PBE0 run on monoclinic HfO2 (P21/c), -1.2% uniaxial strain along [100] finished: theoretical bandgap = 6.45 eV; vs expt.: unstrained HfO2 (monoclinic, P21/c): band gap 6.0 eV (approximate)
GW (G₀W₀@r2SCAN) run on MgBeZn2O4 (I-42m) finished: theoretical bandgap = 4.47 eV
DD-RSH-CAM run on 6H-SiC (P63mc), under biaxial strain of +1% in the (11-20) plane finished: theoretical bandgap = 3.07 eV; vs expt.: unstrained SiC (α (mainly 6H), P63mc): band gap 2.86 eV (298 K)
GGA-PBEsol run on CuSi2P3 (Imm2), at 3 GPa finished: theoretical bandgap = 0.00 eV
revPBE0 run on RbK2TaSe4 (I-42m) finished: theoretical bandgap = 3.80 eV
GGA-PBEsol run on HgIn2Se4 (P-42m) finished: theoretical bandgap = 0.61 eV; vs expt.: HgIn2Se4 (I-4): band gap 1.58 eV (experimental column of Table 2)
LDA run on TeCl3 (Cm) finished: theoretical bandgap = 2.58 eV
PBEsol+SOC run on CuC2N2S2 (C2/m) finished: theoretical bandgap = 0.00 eV; vs expt.: CuC2N2S2 (triclinic chain structure, P-1): band gap 1.3 eV (powder, diffuse reflectance)
HSE run on TiIrCu2 (P4/nmm) finished: theoretical bandgap = 0.00 eV
RS-DDH run on ZrTiGe2O8 (Immm) finished: theoretical bandgap = 3.43 eV
PBE0-1/3 run on BaSrInRh3O8 (R3m) finished: theoretical bandgap = 4.71 eV
HSE run on MgCd2PbSSe3 (Pm), in the unit cell of MgCd2HgSSe3 finished: theoretical bandgap = 1.08 eV
GGA-PBEsol run on ceria (CeO2) (Fm-3m), +2.4% uniaxial strain along [110] finished: theoretical bandgap = 1.92 eV; vs expt.: unstrained CeO2 (Fm-3m): band gap 3.2 eV (approximate value)
GGA-PBEsol run on In3Al2GaSb6 (P31m), (0001) in-plane biaxial strain of +1.5%, no out-of-plane cell relaxation finished: theoretical bandgap = 0.00 eV
B3PW91 run on BSi2As (I-42d), +1.5% biaxial strain in the (001) plane finished: theoretical bandgap = 1.08 eV
LDA run on La3O4Cl (P4/mmm) finished: theoretical bandgap = 2.33 eV